Simulation summary

SnSSe, sheet by PBEsol (remark: without LO-TO splitting) → highest Γ-point phonon frequency 341 cm-1
gallium selenide (GaSe), freestanding sheet, -1% uniaxial strain along a shortest lattice vector by PBE (remark: without LO-TO splitting) → highest Γ-point phonon frequency 296 cm-1
C15 HfZn₂ by PET-OMat-S (machine-learned potential) (remark: without LO-TO splitting) → highest Γ-point phonon frequency 275 cm-1
SiGe [No. 8], at 1.5 GPa by r²SCAN (remark: without LO-TO splitting) → highest Γ-point phonon frequency 494 cm-1 [experiment: Si0.5Ge0.5 (diamond-type random alloy, Fd-3m): highest zone-centre phonon 490 cm⁻¹ (film, 300 K, Raman scattering)]
TaNbW2S4Se4 [P-6m2], -0.8% biaxial strain in the (0001) plane by PBE+D3(BJ) (remark: without LO-TO splitting) → highest Γ-point phonon frequency 409 cm-1
Zn₂PBr [No. 160], -1% biaxial strain in the (0001) plane by PET-MAD-S 1.6+D3(BJ) (machine-learned potential) (remark: without LO-TO splitting) → highest Γ-point phonon frequency 387 cm-1
Ge4SSe2Te [Pm], +2.25% biaxial strain in the (001) plane, other dimensions held by rVV10 (remark: without LO-TO splitting) → highest Γ-point phonon frequency 275 cm-1
cubic antiperovskite Ba₃NAs, -0.5% uniaxial strain along [111] by r²SCAN (remark: without LO-TO splitting) → highest Γ-point phonon frequency 118 cm-1
zinc blende gallium phosphide [No. 216] by PET-OMat-S (machine-learned potential) (remark: without LO-TO splitting) → highest Γ-point phonon frequency 345 cm-1 [experiment: highest zone-centre phonon 367.3 cm⁻¹ (zinc blende, 300 K, Raman scattering)]
WMo₃S₈ [No. 8], +0.5% uniaxial strain along [001] by PBE+D3(BJ) (remark: without LO-TO splitting) → highest Γ-point phonon frequency 467 cm-1
delta-hafnium nitride, at 8 GPa by MS2 (remark: without LO-TO splitting) → highest Γ-point phonon frequency 537 cm-1
B3 aluminum antimonide, -1.2% biaxial strain in the (001) plane by PET-MAD-S 1.6+D3(BJ) (machine-learned potential) (remark: without LO-TO splitting) → highest Γ-point phonon frequency 314 cm-1 [experiment: unstrained AlSb (F-43m): highest zone-centre phonon 319 cm⁻¹ (infrared reststrahlen reflectivity)]
HgSiO3 [C2/m] by MACE-MPA-0 (machine-learned potential) (remark: without LO-TO splitting) → highest Γ-point phonon frequency 798 cm-1
YPdGaO₄ [No. 107] by MACE-MPA-0 (machine-learned potential) (remark: without LO-TO splitting) → highest Γ-point phonon frequency 588 cm-1
zinc blende mercury selenide by PET-MAD-S 1.6 (machine-learned potential) (remark: without LO-TO splitting) → highest Γ-point phonon frequency 111 cm-1 [experiment: highest zone-centre phonon 133 cm⁻¹ (90 K, Raman scattering)]
zinc blende cadmium telluride by PBEsol (remark: without LO-TO splitting) → highest Γ-point phonon frequency 142 cm-1 [experiment: highest zone-centre phonon 141 cm⁻¹ (Raman scattering)]